Relaxed structures from a DFT study of Pb on Mo's site in MoTe2 (P63/mmc)

They can include metastable forms and reference structures, such as a clean host or a free molecule. Learned potentials proposed many of the starting structures, and made any amorphous part.

A periodic cell (Mo17PbTe36, charge -2), relaxed in DD-RSH-CAM:
54
Lattice="10.6266 0 0 5.3133 9.2029 0 0 0 14.1809" pbc="T T T"
Te 1.972 0.816 1.662
Te 8.727 0.927 1.736
Te 5.347 0.97 1.659
Te 10.566 4.356 1.673
Te 8.9 7.176 1.672
Te 12.384 7.202 1.658
Te 3.449 4.025 1.837
Te 7.079 4.068 1.813
Te 5.303 7.134 1.812
Mo 3.705 1.875 3.544
Mo 6.942 1.953 3.542
Pb 10.786 2.128 3.545
Mo 5.278 5.074 3.545
Mo 8.829 5.279 3.547
Mo 12.347 5.329 3.547
Mo 7.221 8.054 3.544
Mo 14.036 8.074 3.548
Mo 10.654 8.183 3.545
Te 3.45 4.024 5.254
Te 7.079 4.066 5.275
Te 5.305 7.133 5.281
Te 1.974 0.815 5.423
Te 8.727 0.928 5.354
Te 5.35 0.971 5.429
Te 10.566 4.354 5.423
Te 8.9 7.176 5.419
Te 12.382 7.2 5.434
Te 3.539 2.029 8.856
Te 7.084 2.028 8.855
Te 10.625 2.031 8.861
Te 5.304 5.093 8.851
Te 8.845 5.095 8.857
Te 12.394 5.098 8.855
Te 7.074 8.159 8.858
Te 10.622 8.165 8.866
Te 14.168 8.169 8.853
Mo 1.777 1.005 10.635
Mo 5.315 1.016 10.637
Mo 8.854 1.009 10.636
Mo 3.538 4.075 10.636
Mo 7.079 4.075 10.635
Mo 10.624 4.087 10.636
Mo 5.308 7.14 10.636
Mo 8.848 7.142 10.636
Mo 12.404 7.144 10.635
Te 3.538 2.027 12.417
Te 7.085 2.028 12.419
Te 10.625 2.03 12.411
Te 5.304 5.092 12.42
Te 8.844 5.095 12.413
Te 12.395 5.097 12.415
Te 7.076 8.16 12.415
Te 10.623 8.163 12.406
Te 14.167 8.167 12.416

A periodic cell (Mo17PbTe36, charge -3, net moment 1 μB), relaxed in DD-RSH-CAM with forces of up to 0.10 eV/Å left:
54
Lattice="10.6266 0 0 5.3133 9.2029 0 0 0 14.1809" pbc="T T T"
Te 2.01 0.838 1.596
Te 10.607 4.362 1.605
Te 8.712 0.929 1.738
Te 5.335 0.988 1.677
Te 8.929 7.181 1.724
Te 12.4 7.18 1.677
Te 3.482 4.039 1.841
Te 7.115 4.081 1.828
Te 5.334 7.161 1.821
Mo 3.675 1.907 3.549
Mo 6.949 1.971 3.547
Pb 10.814 2.135 3.55
Mo 7.231 8.102 3.55
Mo 10.692 8.205 3.55
Mo 5.302 5.091 3.55
Mo 8.891 5.238 3.551
Mo 12.354 5.273 3.55
Mo 14.064 8.077 3.554
Te 3.481 4.039 5.259
Te 7.116 4.079 5.269
Te 5.335 7.159 5.284
Te 8.711 0.929 5.364
Te 5.339 0.987 5.421
Te 8.931 7.179 5.376
Te 12.398 7.175 5.425
Te 2.015 0.838 5.5
Te 10.605 4.357 5.498
Te 3.542 2.045 8.863
Te 7.081 2.041 8.861
Te 10.623 2.046 8.864
Te 5.31 5.112 8.853
Te 8.847 5.112 8.86
Te 12.395 5.109 8.859
Te 7.076 8.172 8.858
Te 10.619 8.182 8.864
Te 14.167 8.182 8.855
Mo 1.776 1.018 10.639
Mo 5.314 1.03 10.646
Mo 8.855 1.024 10.641
Mo 3.546 4.094 10.641
Mo 7.08 4.092 10.641
Mo 10.624 4.101 10.643
Mo 5.312 7.156 10.643
Mo 8.848 7.157 10.64
Mo 12.402 7.157 10.635
Te 3.537 2.044 12.423
Te 7.085 2.042 12.427
Te 10.625 2.043 12.419
Te 5.31 5.11 12.429
Te 8.844 5.112 12.423
Te 12.399 5.113 12.419
Te 7.079 8.174 12.423
Te 10.623 8.173 12.418
Te 14.163 8.179 12.421

A periodic cell (Mo17PbTe36, charge -4), relaxed in DD-RSH-CAM:
54
Lattice="10.6266 0 0 5.3133 9.2029 0 0 0 14.1809" pbc="T T T"
Te 8.632 0.873 1.573
Te 2.003 0.892 1.658
Te 5.346 0.997 1.701
Te 10.649 4.339 1.663
Te 8.904 7.173 1.744
Te 12.41 7.189 1.716
Te 3.519 4.059 1.825
Te 7.127 4.077 1.82
Te 5.332 7.166 1.826
Mo 7.004 1.983 3.544
Pb 10.589 2.012 3.55
Mo 12.402 5.251 3.549
Mo 7.193 8.121 3.549
Mo 3.688 1.956 3.551
Mo 5.317 5.09 3.55
Mo 8.888 5.215 3.552
Mo 14.102 8.116 3.558
Mo 10.667 8.196 3.55
Te 3.518 4.06 5.276
Te 7.129 4.071 5.273
Te 5.337 7.161 5.284
Te 2.009 0.89 5.438
Te 5.357 0.994 5.396
Te 10.649 4.331 5.441
Te 8.904 7.172 5.357
Te 12.406 7.177 5.388
Te 8.632 0.874 5.527
Te 5.316 5.117 8.842
Te 3.545 2.047 8.862
Te 7.084 2.046 8.861
Te 10.627 2.051 8.859
Te 8.851 5.113 8.859
Te 12.398 5.111 8.858
Te 7.078 8.17 8.855
Te 10.625 8.187 8.86
Te 14.174 8.184 8.852
Mo 1.777 1.019 10.636
Mo 5.317 1.034 10.648
Mo 8.862 1.027 10.64
Mo 3.555 4.099 10.641
Mo 7.076 4.098 10.639
Mo 10.627 4.101 10.646
Mo 5.315 7.149 10.643
Mo 8.855 7.16 10.64
Mo 12.409 7.159 10.633
Te 3.539 2.045 12.424
Te 7.091 2.046 12.429
Te 10.631 2.044 12.422
Te 5.318 5.113 12.44
Te 8.843 5.114 12.425
Te 12.402 5.116 12.419
Te 7.082 8.176 12.424
Te 10.631 8.176 12.421
Te 14.169 8.179 12.42

A periodic cell (Mo17PbTe36, charge -4, net moment 2 μB), relaxed in DD-RSH-CAM with forces of up to 0.11 eV/Å left:
54
Lattice="10.6266 0 0 5.3133 9.2029 0 0 0 14.1809" pbc="T T T"
Te 8.668 0.889 1.631
Te 1.969 0.877 1.683
Te 5.342 0.987 1.67
Te 10.65 4.339 1.665
Te 8.919 7.18 1.683
Te 12.391 7.196 1.689
Te 3.513 4.048 1.835
Te 7.144 4.071 1.822
Te 5.33 7.163 1.831
Mo 6.969 1.949 3.546
Pb 10.613 2.06 3.548
Mo 7.251 8.083 3.55
Mo 3.709 1.918 3.551
Mo 5.328 5.08 3.552
Mo 8.896 5.284 3.551
Mo 12.391 5.286 3.553
Mo 14.048 8.111 3.553
Mo 10.659 8.198 3.55
Te 3.512 4.048 5.269
Te 7.145 4.069 5.276
Te 5.333 7.163 5.274
Te 1.969 0.876 5.417
Te 5.348 0.987 5.429
Te 10.648 4.333 5.438
Te 8.919 7.179 5.418
Te 12.389 7.194 5.414
Te 8.67 0.891 5.464
Te 3.544 2.048 8.865
Te 7.088 2.045 8.87
Te 10.626 2.052 8.87
Te 5.309 5.111 8.859
Te 8.851 5.109 8.86
Te 12.401 5.111 8.87
Te 7.082 8.173 8.873
Te 10.625 8.187 8.874
Te 14.169 8.181 8.86
Mo 1.776 1.03 10.639
Mo 5.323 1.038 10.642
Mo 8.861 1.022 10.64
Mo 3.549 4.092 10.642
Mo 7.083 4.093 10.64
Mo 10.623 4.105 10.642
Mo 8.867 7.143 10.64
Mo 5.303 7.155 10.639
Mo 12.405 7.161 10.641
Te 3.542 2.045 12.42
Te 7.091 2.044 12.415
Te 10.627 2.05 12.411
Te 5.311 5.112 12.422
Te 8.848 5.107 12.421
Te 12.402 5.111 12.41
Te 7.083 8.172 12.406
Te 10.626 8.182 12.408
Te 14.17 8.18 12.418

A periodic cell (Mo17PbTe36), relaxed in DD-RSH-CAM:
54
Lattice="10.6266 0 0 5.3133 9.2029 0 0 0 14.1809" pbc="T T T"
Te 5.367 1 1.621
Te 12.403 7.23 1.619
Te 2.003 0.844 1.698
Te 10.597 4.399 1.699
Te 8.929 7.206 1.709
Te 8.688 0.919 1.75
Te 3.419 4.018 1.845
Te 7.071 4.101 1.8
Te 5.311 7.132 1.794
Mo 3.758 1.875 3.544
Mo 6.91 2.002 3.541
Pb 10.699 2.107 3.542
Mo 5.255 5.078 3.542
Mo 8.804 5.254 3.545
Mo 12.367 5.396 3.541
Mo 14.051 8.042 3.544
Mo 7.168 8.062 3.54
Mo 10.719 8.239 3.542
Te 3.418 4.019 5.24
Te 8.688 0.918 5.335
Te 7.07 4.1 5.285
Te 5.313 7.132 5.29
Te 2.004 0.843 5.383
Te 10.598 4.398 5.389
Te 8.928 7.208 5.375
Te 5.371 0.999 5.463
Te 12.402 7.226 5.465
Te 3.542 2.042 8.857
Te 7.086 2.046 8.857
Te 10.627 2.045 8.856
Te 5.305 5.107 8.852
Te 8.848 5.111 8.855
Te 12.396 5.112 8.855
Te 7.079 8.174 8.858
Te 10.624 8.181 8.865
Te 14.173 8.183 8.855
Mo 1.777 1.021 10.632
Mo 5.319 1.032 10.633
Mo 8.861 1.027 10.632
Mo 3.541 4.09 10.632
Mo 7.082 4.093 10.632
Mo 10.627 4.099 10.632
Mo 5.314 7.155 10.632
Mo 8.853 7.158 10.632
Mo 12.407 7.161 10.63
Te 3.54 2.042 12.409
Te 7.089 2.046 12.409
Te 10.627 2.046 12.407
Te 5.305 5.107 12.411
Te 8.847 5.111 12.406
Te 12.396 5.114 12.406
Te 7.079 8.174 12.408
Te 10.626 8.178 12.398
Te 14.171 8.181 12.407

A periodic cell (Mo17PbTe36, net moment 2 μB), relaxed in DD-RSH-CAM with forces of up to 0.23 eV/Å left:
54
Lattice="10.6266 0 0 5.3133 9.2029 0 0 0 14.1809" pbc="T T T"
Te 5.348 0.997 1.642
Te 12.392 7.206 1.647
Te 1.982 0.862 1.687
Te 8.673 0.913 1.728
Te 10.595 4.37 1.679
Te 8.906 7.192 1.688
Te 3.476 4.051 1.844
Te 7.085 4.083 1.781
Te 5.303 7.15 1.774
Mo 3.724 1.896 3.541
Mo 6.922 1.995 3.541
Pb 10.694 2.114 3.542
Mo 5.325 5.118 3.542
Mo 8.817 5.272 3.545
Mo 12.36 5.351 3.544
Mo 7.19 8.066 3.539
Mo 14.061 8.062 3.543
Mo 10.694 8.229 3.542
Te 3.478 4.049 5.241
Te 7.084 4.081 5.303
Te 5.305 7.15 5.31
Te 1.982 0.86 5.392
Te 8.673 0.914 5.356
Te 5.348 0.998 5.441
Te 10.597 4.369 5.409
Te 8.905 7.193 5.396
Te 12.391 7.206 5.438
Te 3.542 2.043 8.858
Te 7.086 2.046 8.857
Te 10.627 2.045 8.855
Te 5.307 5.108 8.851
Te 8.849 5.111 8.855
Te 12.397 5.112 8.856
Te 7.079 8.175 8.858
Te 10.623 8.181 8.867
Te 14.172 8.182 8.857
Mo 1.776 1.022 10.632
Mo 5.318 1.031 10.633
Mo 8.86 1.026 10.632
Mo 3.543 4.091 10.632
Mo 7.082 4.094 10.631
Mo 10.627 4.098 10.631
Mo 5.314 7.155 10.632
Mo 8.851 7.157 10.632
Mo 12.406 7.16 10.631
Te 3.541 2.043 12.408
Te 7.088 2.045 12.408
Te 10.626 2.046 12.408
Te 5.307 5.107 12.412
Te 8.848 5.11 12.406
Te 12.397 5.112 12.405
Te 7.08 8.175 12.408
Te 10.625 8.177 12.398
Te 14.171 8.181 12.406

A periodic cell (Mo17PbTe36, charge -2, net moment 2 μB), relaxed in DD-RSH-CAM with forces of up to 0.13 eV/Å left:
54
Lattice="10.6266 0 0 5.3133 9.2029 0 0 0 14.1809" pbc="T T T"
Te 5.338 0.99 1.65
Te 10.589 4.387 1.635
Te 1.975 0.872 1.659
Te 8.68 0.911 1.669
Te 8.889 7.211 1.678
Te 12.382 7.21 1.679
Te 3.476 4.054 1.845
Te 7.119 4.065 1.815
Te 5.311 7.149 1.789
Mo 3.718 1.899 3.542
Mo 6.952 1.948 3.538
Pb 10.689 2.123 3.539
Mo 5.323 5.104 3.542
Mo 8.848 5.303 3.544
Mo 12.349 5.306 3.543
Mo 7.188 8.063 3.542
Mo 14.073 8.093 3.545
Mo 10.64 8.234 3.542
Te 3.477 4.054 5.239
Te 7.118 4.06 5.266
Te 5.312 7.148 5.298
Te 1.976 0.872 5.42
Te 8.68 0.912 5.413
Te 5.342 0.99 5.432
Te 8.891 7.211 5.408
Te 12.38 7.206 5.407
Te 10.59 4.383 5.453
Te 5.31 5.108 8.846
Te 3.541 2.043 8.855
Te 7.085 2.043 8.856
Te 10.626 2.047 8.855
Te 8.848 5.112 8.854
Te 12.398 5.112 8.851
Te 7.076 8.176 8.854
Te 10.623 8.181 8.858
Te 14.172 8.182 8.85
Mo 1.776 1.022 10.632
Mo 5.317 1.027 10.634
Mo 8.86 1.025 10.632
Mo 3.546 4.092 10.632
Mo 7.081 4.093 10.633
Mo 10.629 4.101 10.633
Mo 5.314 7.152 10.633
Mo 8.852 7.159 10.632
Mo 12.405 7.16 10.628
Te 3.539 2.043 12.412
Te 7.087 2.042 12.413
Te 10.627 2.046 12.41
Te 5.31 5.106 12.418
Te 8.848 5.111 12.41
Te 12.4 5.113 12.409
Te 7.079 8.176 12.411
Te 10.627 8.175 12.406
Te 14.169 8.178 12.409

A periodic cell (Mo17PbTe36, charge -1, net moment 3 μB), relaxed in DD-RSH-CAM with forces of up to 0.15 eV/Å left:
54
Lattice="10.6266 0 0 5.3133 9.2029 0 0 0 14.1809" pbc="T T T"
Te 1.995 0.86 1.654
Te 8.659 0.905 1.673
Te 5.33 0.99 1.663
Te 10.606 4.38 1.663
Te 8.893 7.19 1.683
Te 12.385 7.209 1.675
Te 3.485 4.061 1.838
Te 7.103 4.071 1.801
Te 5.308 7.164 1.789
Mo 3.7 1.923 3.541
Mo 6.954 1.977 3.54
Pb 10.681 2.094 3.542
Mo 5.319 5.113 3.542
Mo 8.82 5.283 3.543
Mo 12.376 5.322 3.543
Mo 7.187 8.072 3.541
Mo 14.081 8.098 3.544
Mo 10.653 8.206 3.542
Te 3.486 4.061 5.247
Te 7.103 4.069 5.282
Te 5.31 7.163 5.295
Te 1.996 0.859 5.425
Te 8.659 0.906 5.411
Te 5.333 0.989 5.419
Te 10.606 4.379 5.426
Te 8.893 7.189 5.401
Te 12.384 7.206 5.41
Te 5.31 5.11 8.85
Te 3.542 2.045 8.857
Te 7.083 2.045 8.857
Te 10.627 2.045 8.856
Te 8.85 5.111 8.855
Te 12.398 5.112 8.854
Te 7.079 8.176 8.857
Te 10.623 8.182 8.859
Te 14.17 8.181 8.855
Mo 1.777 1.023 10.632
Mo 5.317 1.029 10.634
Mo 8.859 1.026 10.632
Mo 3.546 4.094 10.632
Mo 7.081 4.095 10.632
Mo 10.629 4.098 10.632
Mo 5.315 7.154 10.633
Mo 8.855 7.159 10.632
Mo 12.403 7.16 10.63
Te 3.541 2.045 12.411
Te 7.085 2.044 12.41
Te 10.627 2.045 12.408
Te 5.31 5.109 12.415
Te 8.849 5.11 12.407
Te 12.399 5.112 12.407
Te 7.08 8.176 12.409
Te 10.626 8.176 12.405
Te 14.169 8.178 12.407

A periodic cell (Mo17PbTe36, charge -1, net moment 1 μB), relaxed in DD-RSH-CAM with forces of up to 0.15 eV/Å left:
54
Lattice="10.6266 0 0 5.3133 9.2029 0 0 0 14.1809" pbc="T T T"
Te 1.974 0.86 1.695
Te 8.709 0.935 1.741
Te 5.341 0.991 1.66
Te 10.589 4.375 1.692
Te 8.89 7.19 1.671
Te 12.381 7.21 1.668
Te 3.483 4.059 1.839
Te 7.094 4.074 1.795
Te 5.307 7.155 1.786
Mo 3.717 1.911 3.542
Mo 6.953 1.976 3.54
Pb 10.731 2.129 3.541
Mo 5.323 5.111 3.542
Mo 8.809 5.288 3.543
Mo 12.366 5.324 3.543
Mo 7.194 8.043 3.54
Mo 14.06 8.076 3.544
Mo 10.636 8.212 3.542
Te 3.483 4.059 5.245
Te 8.709 0.936 5.341
Te 7.094 4.071 5.287
Te 5.309 7.154 5.299
Te 1.974 0.859 5.384
Te 5.343 0.991 5.423
Te 10.59 4.372 5.395
Te 8.89 7.191 5.412
Te 12.38 7.208 5.418
Te 5.308 5.109 8.848
Te 3.541 2.044 8.856
Te 7.083 2.043 8.857
Te 10.626 2.045 8.855
Te 8.849 5.111 8.856
Te 12.398 5.112 8.854
Te 7.078 8.176 8.858
Te 10.623 8.18 8.86
Te 14.169 8.181 8.855
Mo 1.776 1.023 10.632
Mo 5.315 1.027 10.633
Mo 8.858 1.026 10.632
Mo 3.545 4.093 10.632
Mo 7.08 4.093 10.632
Mo 10.628 4.098 10.632
Mo 5.314 7.153 10.632
Mo 8.853 7.158 10.632
Mo 12.402 7.159 10.631
Te 3.541 2.044 12.411
Te 7.084 2.043 12.409
Te 10.626 2.046 12.409
Te 5.309 5.108 12.416
Te 8.848 5.11 12.406
Te 12.398 5.112 12.408
Te 7.079 8.176 12.409
Te 10.624 8.176 12.404
Te 14.169 8.179 12.406

A periodic cell (Mo17PbTe36, charge +1, net moment 3 μB), relaxed in DD-RSH-CAM:
54
Lattice="10.6266 0 0 5.3133 9.2029 0 0 0 14.1809" pbc="T T T"
Te 5.331 0.981 1.628
Te 12.37 7.204 1.639
Te 2 0.827 1.687
Te 10.572 4.405 1.673
Te 8.904 7.196 1.668
Te 8.681 0.915 1.798
Te 3.493 4.061 1.832
Te 7.089 4.081 1.785
Te 5.308 7.148 1.772
Mo 3.717 1.925 3.541
Mo 6.907 2.001 3.542
Pb 10.828 2.193 3.543
Mo 5.323 5.116 3.542
Mo 8.799 5.296 3.544
Mo 12.382 5.329 3.542
Mo 7.191 8.041 3.54
Mo 14.071 8.042 3.542
Mo 10.662 8.216 3.542
Te 8.68 0.916 5.286
Te 3.493 4.059 5.252
Te 7.089 4.08 5.299
Te 5.309 7.148 5.311
Te 2.002 0.824 5.397
Te 10.573 4.404 5.413
Te 8.903 7.197 5.415
Te 12.371 7.204 5.444
Te 5.33 0.98 5.456
Te 3.538 2.043 8.86
Te 7.084 2.042 8.858
Te 10.623 2.043 8.854
Te 5.306 5.107 8.853
Te 8.846 5.109 8.86
Te 12.395 5.11 8.858
Te 7.075 8.173 8.861
Te 10.622 8.179 8.864
Te 14.167 8.181 8.858
Mo 1.769 1.024 10.632
Mo 5.316 1.027 10.632
Mo 8.86 1.026 10.632
Mo 3.544 4.092 10.632
Mo 7.079 4.091 10.632
Mo 10.626 4.091 10.632
Mo 5.311 7.153 10.632
Mo 8.853 7.158 10.632
Mo 12.402 7.16 10.632
Te 3.538 2.042 12.406
Te 7.085 2.041 12.407
Te 10.623 2.043 12.41
Te 5.306 5.107 12.412
Te 8.845 5.108 12.403
Te 12.395 5.11 12.404
Te 7.076 8.174 12.404
Te 10.623 8.176 12.4
Te 14.167 8.18 12.406
